Calculated properties

## GaAlN₂ (#156), (11-20) surface plane, 7.9-Å-thick slab
PBE0@PBE results
VBM depth below vacuum: 6.99 eV

## GaCa₄LiAs₄ (#8), (010) surface plane, 6.4-Å-thick slab
PBE+D3(BJ) results
VBM depth below vacuum: 3.57 eV

## ScInAl2N4 (P3m1), (11-20) surface, 5.0 Å film
DFT (r2SCAN) results
VBM depth below vacuum: 4.88 eV

## VLiOS (#160), (11-20) surface plane, 4.4-Å-thick slab
DFT-PBEsol results
remark: doubtful: the cells may differ in a second way, such as a distortion that only some of them made, so their differences needn't come from the stated change
VBM depth below vacuum: 3.90 eV

## InScN₂, (110)-oriented film, ~9 Å slab cut parallel to the {100} planes of the cubic parent structure
DFT-PBEsol results
VBM depth below vacuum: 3.88 eV

## C (Fd-3m), (111) surface, 6.2 Å film, hydrogen-capped
DFT (LDA) results
VBM depth below vacuum: 4.06 eV

## CuGaSSe (P3m1), (11-20) surface, 5.9 Å film
DFT-PBE results
VBM depth below vacuum: 5.17 eV

## AlGa₄As₅ (#82), (100) surface plane, 18.0-Å-thick slab
HSE06@PBE results
VBM depth below vacuum: 5.32 eV

## Pb₃SnTeSSe₂, free-standing 2D crystal
DFT (LDA) results
remark: doubtful
VBM depth below vacuum: 4.63 eV

## BiLiSeTe (#31), (100) surface plane, 4.4-Å-thick slab
HSE06@PBE results
VBM depth below vacuum: 5.19 eV

## beta-tin nitride (#176), (10-10) surface plane, 7.6-Å-thick slab
DFT (r2SCAN) results
VBM depth below vacuum: 6.05 eV
observed: Sn3N4 (Fd-3m): ionisation energy = 5.9 eV (film)

## InGaO3 (R-3), (10-11) surface, 8.6 Å film
HSE06@PBE results
VBM depth below vacuum: 7.81 eV

## In₄TeSe₂S (#8), free-standing 2D crystal, 1 monolayer
HSE06@PBE results
remark: doubtful
VBM depth below vacuum: 5.96 eV

## SnPbSe₂ (#166), (11-20) surface plane, 8.7-Å-thick slab
DFT-PBE results
VBM depth below vacuum: 4.56 eV

## Al₂Ga₂GeO₈ (#12), (001) surface plane, 15.2-Å-thick slab
MS2 results
VBM depth below vacuum: 6.93 eV

## SnWO₄ (tin tungstate) (#109), (110) surface plane, 9.5-Å-thick slab
DFT (r2SCAN) results
remark: doubtful: the cells may differ in a second way, such as a distortion that only some of them made, so their differences needn't come from the stated change
VBM depth below vacuum: 6.30 eV

## SnHfO₄ (#11), (010) surface plane, 7.0-Å-thick slab
DFT-PBE results
VBM depth below vacuum: 7.16 eV

## LuF₃ (lutetium fluoride) (#164), (11-20) surface plane, 7.7-Å-thick slab
HSE06@PBE results
VBM depth below vacuum: 10.79 eV

## SnGeSTe (#160), (11-20) surface plane, 6.2-Å-thick slab
DFT (LDA) results
VBM depth below vacuum: 4.72 eV

## Bi₅SbSe₉, free-standing 2D crystal
r2SCAN+D4 results
remark: doubtful
VBM depth below vacuum: 5.93 eV

## LiAsSe₂ (#12), (110) surface plane, 16.2-Å-thick slab
DFT (r2SCAN) results
VBM depth below vacuum: 5.13 eV

## layered hexagonal aluminum nitride, (0001) surface plane, 6.3-Å-thick slab
DFT (LDA) results
VBM depth below vacuum: 5.74 eV
observed: AlN (P63mc): ionisation energy = 9.5 eV (air-exposed epitaxial film, unchanged after sputter and anneal, synchrotron ARUPS)

## beta-germanium nitride, (0001) surface plane, 6.2-Å-thick slab
HSE06@PBE results
VBM depth below vacuum: 7.01 eV

## hexagonal sodium bismuthide (#194), (0001) surface plane, 14.4-Å-thick slab
hybrid DFT (HSE06) results
VBM depth below vacuum: 3.10 eV

## SnSeS (#74), (110) surface plane, 10.6-Å-thick slab
HSE06@PBE results
VBM depth below vacuum: 6.36 eV

## B2PSb (P3m1), (11-20) surface, 8.7 Å film
HSE03 results
VBM depth below vacuum: 5.08 eV

## thortveitite-type magnesium pyroarsenate, (110) surface plane, 15.5-Å-thick slab
DFT-PBE results
VBM depth below vacuum: 7.58 eV

## HgGeSe2 (Pmn21), (100) surface, 7.8 Å film
PW91 results
VBM depth below vacuum: 5.45 eV

## beta-GaAlO3 (C2/m), (100) surface, 17.9 Å film
HSE06@PBE results
VBM depth below vacuum: 8.44 eV

## LiOH (lithium hydroxide), V_Li[0] defect in a sheet, 24-atom simulation cell
HSE06@PBE results
VBM depth below vacuum: 6.79 eV

## CoCl₂ (cobalt chloride), Co_Cl[0] defect in a sheet, 36-atom simulation cell
PW91 results
remark: doubtful
VBM depth below vacuum: 5.85 eV

## Au₂O₃ (gold(III) oxide) (#43), (010) surface plane, 6.4-Å-thick slab
DFT-PBEsol results
VBM depth below vacuum: 6.55 eV